Task: estimate the PET-MAD-S 1.6 (machine-learned potential) result for hexagonal Ta3Al3C5 (space group No. 194) (remark: without LO-TO splitting).
Answer: highest-frequency Γ mode without LO–TO splitting 885 cm⁻¹

Q: What does PET-OMat-S (machine-learned potential) give for orthorhombic ordered Hf0.25Zr0.75O2 (space group No. 71)?
A: The Voigt–Reuss–Hill shear modulus is 87.67 GPa, the Hill Young's modulus E_H is 229.4 GPa, the VRH Poisson's ratio is 0.308, the v_L (polycrystal) is 7.152 km/s, the polycrystalline shear wave velocity is 3.766 km/s and the Debye temperature (elastic) is 533.4 K.

Q: What does optB86b-vdW give for tetragonal PbVGe2 (space group No. 123)?
A: The atomic volume is 23.9 Å³/atom.

Q: What does PBEsol give for orthorhombic BaSnTi2O7 (space group No. 74)?
A: The average electron effective mass is 0.43 m_e.

Q: What does r2SCAN+D3(BJ)-ATM give for monoclinic Ga4ScAlN6 (space group No. 8) (uniaxial [001] strain of -3.6%, laterally clamped)?
A: The direction-averaged hole mass m_h (harmonic mean) is 0.926 m_e, the strain energy is 14.49 meV/atom and the longitudinal stress in uniaxial tension (+) or compression (−) is -11.32 GPa.

Task: estimate the rev-vdW-DF2 result for trigonal ordered W0.5Mo0.5S2 (space group No. 164).
Answer: theoretical electronic band gap 0.85 eV
Experiment gives W0.5Mo0.5S2 (alloy, P63/mmc) a band gap of 1.4 eV (photoluminescence at ambient conditions).

Q: What does MACE-MPA-0 (machine-learned potential) give for hexagonal SrIn2SbP (space group No. 186)?
A: The lowest ω_opt(Γ) (< 0 if imaginary) is 27.93 cm⁻¹.

Task: estimate the GFN1-xTB (tight binding) result for trigonal SnPt3SSe7 (space group No. 156) ((0001) in-plane biaxial strain of +2.4%).
Answer: electronic DOS in a window of about ±0.4 eV centered on the Fermi energy 0.413 states/eV per atom, strain energy 3.729 meV/atom and half-trace of the in-plane stress tensor (compression negative) 1.514 GPa

Task: estimate the LDA result for tetragonal Ca2TiCrO6 (space group No. 123).
Answer: electronic DOS in a window of about ±0.2 eV centered on the Fermi energy 0.268 states/eV per atom, spin polarization P close to the Fermi level 93.51 % and maximum local spin moment 1.463 μ_B

Q: What does RPBE give for CdNiPCl (space group I-4m2) (on the lattice of MgNiPCl)?
A: The electronic DOS in a window of about ±0.2 eV centered on the Fermi energy is 0.720 states/eV per atom.

Q: What does PBE give for cubic RbLaTiNbO6 (space group No. 216)?
A: The electronic DOS in a window of about ±0.2 eV centered on the Fermi energy is 0.220 states/eV per atom.

Q: What does MACE-MPA-0+D3(BJ) (machine-learned potential) give for rhombohedral ordered GaTe0.5Se0.5 (space group No. 160) (remark: without LO-TO splitting)?
A: The highest-frequency Γ mode without LO–TO splitting is 264 cm⁻¹.

Q: What does PBE+U give for monoclinic VSbO2F2 (space group No. 15)?
A: The maximum local spin moment is 1.900 μ_B.

Task: estimate the PW91 result for HfNi5 (space group F-43m) (at 10 GPa).
Answer: theoretical electronic band gap 0.00 eV

Task: estimate the CHGNet 0.3.0 (machine-learned potential) result for trigonal KAlMo2O8 (space group No. 164) (under 1.5 GPa).
Answer: atomic volume 16.0 Å³/atom

Q: What does PBEsol give for GeSi2N4 (space group Pm) (+1.5% biaxial strain in the (100) plane)?
A: The average electron effective mass is 0.38 m_e.

Q: What does PBEsol give for trigonal Zn6S5Se (space group No. 156) ((0001) in-plane biaxial strain of -2%)?
A: The a is 3.738 Å, the lattice parameter c is 18.99 Å, the density is 4.565 g cm⁻³, the mean nearest-neighbour distance is 2.308 Å, the shortest Se–neighbor distance in the first coordination shell is 2.372 Å and the d_max from Se to its first coordination shell is 2.427 Å.

Q: What does PBEsol give for HfMoSi (space group Pnma)?
A: The atomic volume is 16.2 Å³/atom.

Task: estimate the PET-OMat-S (machine-learned potential) result for tetragonal V2CN (space group No. 123) (ε_biax = -2.4% in the (110) plane, all other strains zero) (remark: without LO-TO splitting).
Answer: highest-frequency Γ mode without LO–TO splitting 685 cm⁻¹

Q: What does PBEsol give for Ti2AlO4 (space group Fd-3m)?
A: The a is 8.269 Å, the density is 4.386 g cm⁻³, the mean nearest-neighbour distance is 1.855 Å, the shortest Al–neighbor distance in the first coordination shell is 1.764 Å and the d_max from Al to its first coordination shell is 1.764 Å.

Task: estimate the GLLB-SC result for monoclinic ordered MoS0.25Se1.75 (space group No. 6) (uniaxial strain ε = -2% along [100]).
Answer: theoretical electronic band gap 1.38 eV

Q: What does r²SCAN give for scheelite-type KTcO4 (under 6 GPa) (remark: without LO-TO splitting)?
A: The highest-frequency Γ mode without LO–TO splitting is 969 cm⁻¹.

Q: What does rev-vdW-DF2 give for cubic TiV2 (space group No. 227) (uniaxial strain ε = -0.75% along [111])?
A: The electronic DOS in a window of about ±0.2 eV centered on the Fermi energy is 2.682 states/eV per atom.

Q: What does AM05 give for monoclinic GeSi2O6 (space group No. 5) ([010]–[100] shear strain: +1.5%) (remark: doubtful: it includes the strain energy of another functional's geometry)?
A: The strain energy is 0.246 meV/atom.